Task: estimate the DFT (r2SCAN) result for nickel monosilicide (#59).
Answer: mean density of states in a window of roughly ±0.2 eV centred on EF 0.262 states/eV per atom and Fermi velocity averaged over the Fermi surface 6.292 10⁵ m/s

Q: What does DFT-PBEsol give for wurtzite magnesium monosulfide (#186)?
A: The ρ is 2.079 g cm⁻³, the mean nearest-neighbour distance is 2.444 Å, the unit-cell parameter a is 4.025 Å, the lattice constant c is 6.417 Å and the ⟨dNN⟩ (Mg site, 4-fold coordination) is 2.446 Å.
Experimentally, MgS (cubic, Fm-3m) has a density of 2.68 g/cm³ (298 K).

Q: What does GW (G0W0@PBEsol) give for antifluorite Li2Te (Fm-3m) (at 6 GPa)?
A: The calculated smallest direct gap is 5.230 eV.

Q: What does PET-OMat-S (machine-learned potential) give for MnFe2Ni9 (#164) (+1.5% biaxial strain in the (0001) plane)?
A: The strain energy is 5.994 meV atom⁻¹ and the mean in-plane stress σ∥ (positive = tensile) is 5.576 GPa.

Task: estimate the DFT-PBE result for ordered Hf0.5Ti0.5O2 (#7) (on the lattice of HfZrO4) (remark: doubtful).
Answer: conduction-band effective mass 3.45 mₑ

Task: estimate the DFT (LDA) result for HfNb3S8 (#164).
Answer: mean density of states in a window of roughly ±0.4 eV centred on EF 0.463 states/eV per atom

Q: What does DFT-PBE give for IrPt2CuAl2 (#115) (remark: doubtful: it includes the strain energy of another functional's geometry)?
A: The formation enthalpy is -0.26 eV/atom.

Task: estimate the DFT-PBEsol result for trigermanium tetranitride (#220) (+1.5% biaxial strain in the (111) plane, other dimensions held).
Answer: conduction-band effective mass 0.19 mₑ

Q: What does hybrid DFT (HSE06) give for GaLuO3 (#194)?
A: The calculated smallest direct gap is 2.703 eV.

Q: What does PBE+D4 give for Al2InN3 (#36) (+3% biaxial strain in the (001) plane)?
A: The calculated smallest direct gap is 1.777 eV.

Task: estimate the DFT (r2SCAN) result for CuIn3 (#221).
Answer: mean density of states in a window of roughly ±0.2 eV centred on EF 0.442 states/eV per atom and Fermi velocity averaged over the Fermi surface 12.57 10⁵ m/s

Q: What does DFT-PBE give for copper?
A: The K0 is 141 GPa.
Measurements on it find a bulk modulus of 137 GPa (fcc, 298 K).

Q: What does DFT-PBEsol give for chalcopyrite silver aluminium diselenide?
A: The calculated band-gap energy is 1.11 eV.
Experimentally, it has a band gap of 2.7 eV (powder, diffuse reflectance).

Q: What does MACE-MPA-0 (machine-learned potential) give for CaAl2ZrO6 (P4/mmm)?
A: The V/N is 10.0 Å^3/atom.

Q: What does PBE+D3(BJ) give for MoReP2Cl2 (P-6m2)?
A: The lowest zone-centre optic mode frequency (negative when imaginary) is -78.45 1/cm.

Task: estimate the HSE06@PBE result for 4H-carborundum (+4.5% biaxial strain in the (0001) plane).
Answer: calculated band-gap energy 2.72 eV
As measured, unstrained SiC (4H polytype, P63mc) has a band gap of 3.26 eV.

Q: What does PET-MAD-S 1.6 (machine-learned potential) give for W4Mo (Fmmm) (-0.5% biaxial strain in the (100) plane)?
A: The V/N is 15.8 Å^3/atom.

Task: estimate the DFT (r2SCAN) result for wurtzite aluminium arsenide.
Answer: V/N 22.9 Å^3/atom
In the lab, AlAs (F-43m) shows a volume of 22.67 Å³/atom (diffraction).

Q: What does DFT (LDA) give for PbHgS2 (#166) (at 6 GPa)?
A: The volumetric strain is -6.552 %.

Q: What does DFT (LDA) give for cadmium difluoride (#180)?
A: The mean clamped-ion dielectric constant is 1.792, the n_avg (long-wavelength limit, mean over directions) is 1.339 and the linear birefringence (e-ray index minus o-ray index) is 0.009.
In the lab, CdF2 (Fm-3m) shows a refractive index of 1.56 (at 589 nm, 298 K). In the lab, CdF2 (fluorite, Fm-3m) shows an electronic permittivity of 2.4.

Task: estimate the DFT-PBE result for LiScSTe (#25).
Answer: formation enthalpy -1.32 eV/atom

Q: What does MACE-MPA-0 (machine-learned potential) give for CaCNP (#160)?
A: The K0 is 42 GPa.

Task: estimate the MACE-MPA-0 (machine-learned potential) result for Ru5Co (#164) (-1.5% biaxial strain in the (0001) plane).
Answer: strain energy 13.80 meV atom⁻¹ and mean in-plane stress σ∥ (positive = tensile) -11.23 GPa

Task: estimate the PBE+D3(BJ) result for Cd2SnZnO4 (Amm2) (remark: without LO-TO splitting).
Answer: highest phonon wavenumber at q = 0 (without LO–TO splitting) 447 1/cm

Task: estimate the PET-OMat-S (machine-learned potential) result for TiWO5 (#31).
Answer: ΘD (elastic) 464.9 K

Task: estimate the DFT-PBEsol result for Co5PdNi4 (#156) (-1.5% biaxial strain in the (0001) plane).
Answer: unit-cell parameter a 2.465 Å, lattice constant c 20.29 Å, ρ 9.888 g cm⁻³, mean nearest-neighbour distance 2.432 Å, distance from nickel to the closest atom in its first coordination shell 2.423 Å and maximum distance from Ni to its first-shell neighbors 2.655 Å

Task: estimate the DFT (r2SCAN) result for CuAu-ordered Ga0.5Al0.5N (#115) (-2% uniaxial strain along [001]).
Answer: strain energy 2.312 meV atom⁻¹ and σ_uniaxial (tensile > 0) -3.391 GPa

Task: estimate the PET-OMat-S (machine-learned potential) result for La2Mn2I (#187).
Answer: V/N 27.1 Å^3/atom

Q: What does SCAN give for Mg2YCAs (P4mm) (on the lattice of Mg2YCP)?
A: The mean density of states in a window of roughly ±0.2 eV centred on EF is 0.047 states/eV per atom.

Q: What does DFT-PBEsol give for Li3N (P6/mmm) (-1% biaxial strain in the (0001) plane)?
A: The unit-cell parameter a is 3.573 Å, the lattice constant c is 3.853 Å, the ρ is 1.358 g cm⁻³, the mean nearest-neighbour distance is 1.995 Å, the distance from lithium to the closest atom in its first coordination shell is 1.926 Å and the maximum distance from Li to its first-shell neighbors is 2.063 Å.
Measurements on unstrained Li3N (P6/mmm) find a = 3.648, c = 3.875 Å (293 K, powder X-ray diffraction) and a density of 1.27 g/cm³.

Task: estimate the DFT-PBEsol result for common salt.
Answer: ε(0) 6.0
In the lab, it shows a static permittivity of 5.62 (293 K, at 2 MHz).

Q: What does PET-OMAD-S (machine-learned potential) give for K3NaCr2O8 (P-3m1) (at 1.5 GPa)?
A: The V/N is 15.0 Å^3/atom.
When K3NaCr2O8 (P-3m1) at ambient pressure is measured, the volume is 15.96 Å³/atom (diffraction).